When BaGeF6 (R-3m) is measured, the density is 4.56 g/cm³. PBE predicts that rhombohedral BaGeF6 (space group R-3m) has a theoretical density of 4.61 g/cc, a signed distance to the hull of all other phases (positive above) of -149 meV atom⁻¹ and a cohesive energy of the solid of 4.65 eV/atom. r2SCAN predicts that rhombohedral WHgPbSrO6 (space group R3) has a V/N of 14.8 Å^3/atom. PBE gives rhombohedral VAlO3 (space group R32) a maximum local moment m_max of 1.48 μ_B, a saturation magnetic polarisation Js of 0.49 T, a magnitude of the spin polarization at the Fermi level of 100 % and a ferromagnetic stabilization energy relative to the lowest competing magnetic order of 4.2 meV per magnetic atom. HSE06 predicts that orthorhombic ZrCl3 (space group Pmmn) has a calculated VBM–CBM gap of 1.16 eV. Experiment gives LiBO2 (P21/c) an optical gap of 7.56 eV (vacuum-UV transmission cutoff). G0W0@r²SCAN predicts that orthorhombic LiBO2 (space group Pna2_1) (start: r²SCAN) has a minimum direct band gap Eg (G0W0 on r2SCAN) of 11.97 eV and a G₀W₀/r²SCAN gap difference Eg(direct) − Eg(fundamental) of 0.38 eV. HSE06+D3 predicts that Hg3S2 (space group C2) has a calculated Eg (direct) of 1.69 eV, a calculated fundamental gap including spin–orbit effects of 1.40 eV, a theoretical density of 9.21 g/cc and a signed distance to the hull of all other phases (positive above) of 29 meV atom⁻¹. r2SCAN predicts that FeRe2O6 (space group P42/mnm) has a formation energy from the elements of -1.62 eV/atom. r²SCAN+U gives BeMnSiO4 (space group I-4) a theoretical density of 3.39 g/cc.